Calculated properties

With HISS+SOC, we obtain for the (110) face of Bi2OSF2 in Pmc21 (3.4 Å film) an IP of 6.97 eV.

With DFT-PBEsol, we obtain for Ba2Ca2Au4BiSb3 in Cm a heat of formation of -0.85 eV atom⁻¹.

Calculations on the (100) surface of Rb2TiCl4Br2 in I4/mmm (14.3 Å film) with DFT-PBEsol yield an IP of 6.68 eV.

With DFT-r2SCAN, we obtain for a neutral Nb-on-Mo antisite in NbMoPt2Al4 intermetallic in Pmm2 (32-atom cell, from the pure elements) (remark: doubtful: a reported test of magnetic order or of stability may not show what is said of it) an energy of formation of -0.66 eV.

With DFT-r2SCAN, we obtain for FeCoAl2 intermetallic in P4/mmm (remark: doubtful) a cell parameter a of 4.066 Å and a lattice parameter c of 2.847 Å.

With MVS, we obtain for a (100) slab of Sc2Pt5Zn intermetallic (about 8 Å thick (on the ordered crystal's own axes)) a DOS near E_F (about ±0.2 eV) of 0.342 states/eV per atom.

Calculations on Nb4GaC3 (niobium gallium carbide) in P63/mmc with DFT-HSE06 yield a heat of formation of -0.73 eV atom⁻¹.

Calculations on a 2D sheet of GeI2 (germanium diiodide) in P63mc (2 layers) with r2SCAN+rVV10 yield a calculated band-gap energy of 2.33 eV. As measured, bulk GeI2 (P-3m1) has a band gap of 2.59 eV (optical measurement).

Calculations on Ca3MgTi4O12 (calcium magnesium titanium oxide) in Pm with DFT-r2SCAN (remark: doubtful: the cell and its end members may not have kept one structure) yield an excess enthalpy over a mechanical mixture of Pnma CaTiO3 and Pnma MgTiO3 of 17.39 meV per atom.

Calculations on a neutral C vacancy (next to 3 Mo and 1 Si) in MoSiC2 in R3m (32-atom cell, from the pure elements) with DFT-r2SCAN yield an energy of formation of 0.98 eV.

Calculations on Br-site Cl (3-fold site) in Ba4SbBr5 in C2/m (1 in 15) with DFT-PBEsol (remark: doubtful: it relaxed to a cell whose proportions differ from the given one's by over 8%) yield a calculated largest spacing between adjacent energy levels near the Fermi level of 1.617 eV and a calculated gap between the highest occupied and lowest unoccupied levels of 1.617 eV.

With DFT-PBEsol, we obtain for TiNb5Co8Ag2 intermetallic in P2/m a DOS near E_F (about ±0.4 eV) of 0.909 states/eV per atom, a spin polarization near the Fermi level of 5.21 %, a largest atomic spin magnetic moment of 0.995 μB and an excess enthalpy over a mechanical mixture of R-3m Ti3Co4Ag and R-3m Nb3Co4Ag of -4.925 meV per atom.

With PBEsol+U, we obtain for the (11-20) surface of Ta2VO6 in P-31m (10.3 Å film) (remark: doubtful: it includes the strain energy of another functional's geometry) a specific surface energy of 1.43 J/m^2.

With vdW-DF3-opt2, we obtain for Bi-site Pb in Cs2LiBiCl6 (cesium lithium bismuth chloride) in Fm-3m (1 in 4) (remark: doubtful: it includes the strain energy of another functional's geometry) a substitutional energy of 0.92 eV.

Calculations on ordered Sr0.5Ca0.5HfO3 in Imm2 with DFT-HSE06 yield a calculated largest spacing between adjacent energy levels near the Fermi level of 5.757 eV and a calculated gap between the highest occupied and lowest unoccupied levels of 5.757 eV.

Calculations on ordered CsRbTe0.25Se0.75 in I4mm with DFT-r2SCAN yield an atomic volume of 49.0 Å³/atom.

Calculations on a neutral Si vacancy (site 3 of 4) in ordered Ge0.75Si0.25 in Pm (64-atom cell, Si-rich) with DFT-r2SCAN (remark: doubtful) yield an energy of formation of 2.63 eV.

With r2SCAN+rVV10, we obtain for the (0001) surface of Fe3As in P63/mmc (6.3 Å film) (remark: doubtful: it includes the strain energy of another functional's geometry) a specific surface energy of 1.61 J/m^2.

With DFT-r2SCAN, we obtain for a neutral Sc vacancy in Mg7Sc intermetallic in Fm-3m (64-atom cell, Sc-rich) (remark: doubtful) an energy of formation of 1.09 eV.

Calculations on a neutral Pt-on-Au antisite (site 2 of 3) in PtAu2Cu3 intermetallic in C2/m (36-atom cell) with DFT-HSE06 yield a DOS near E_F (about ±0.4 eV) of 0.218 states/eV per atom.

With r2SCAN+rVV10, we obtain for the (100) face of BaNi3P2 (barium nickel phosphide) in C2/m (6.6 Å film) a calculated band-gap energy of 0.00 eV.

Calculations on Zr-site Ir (6-fold site) in hexagonal zirconium monoxide (1 in 27) with rMS-RPBEl yield a DOS near E_F (about ±0.4 eV) of 0.141 states/eV per atom.

With HSE06+D3(BJ), we obtain for Sn-site Sb (site 4 of 5) in ordered SnS0.8Se1.2 in P3m1 (1 in 15) (remark: doubtful) a total magnetic moment per cell of 0.500 μB and a largest atomic spin magnetic moment of 0.078 μB.

With vdW-DF-C09, we obtain for a neutral S-on-Se antisite (site 3 of 4) in a sheet of ordered Sn0.75Ge0.25SSe (36-atom cell, from the pure elements) (remark: doubtful: it includes the strain energy of another functional's geometry) an energy of formation of -0.32 eV.

Calculations on Mn-site Zn in Cu3Au-type MnNi3 (1 in 8) with GAM (remark: doubtful: it includes the strain energy of another functional's geometry) yield a substitutional energy of 0.28 eV.

With WC, we obtain for the (010) face of CsNa2F3 (cesium sodium fluoride) in Immm (9.1 Å film) (remark: doubtful: it includes the strain energy of another functional's geometry) a specific surface energy of 0.26 J/m^2.

With DFT-r2SCAN, we obtain for a neutral Ni vacancy in thiospinel nickel cobalt sulfide (28-atom cell) a DOS near E_F (about ±0.4 eV) of 0.562 states/eV per atom.

With DFT-r2SCAN, we obtain for MgBiO3 in R3 a cell parameter a of 5.542 Å and a lattice parameter c of 14.22 Å.

With DFT-PBEsol, we obtain for the (010) surface of MgHgS2 in Cm (4.1 Å film) a specific surface energy of 0.36 J/m^2.

Calculations on the (100) face of AmOCl (americium oxychloride) in P4/nmm (3.9 Å film) with HSEsol (remark: doubtful) yield an electron affinity of 3.73 eV.

Calculations on Sn-site In in Cu3Sn2Bi intermetallic in P63/mmc (1 in 12) with DFT-r2SCAN yield a substitutional energy of -0.11 eV.

With r2SCAN+SOC, we obtain for SrPd4Ag in F-43m a DOS near E_F (about ±0.4 eV) of 0.574 states/eV per atom.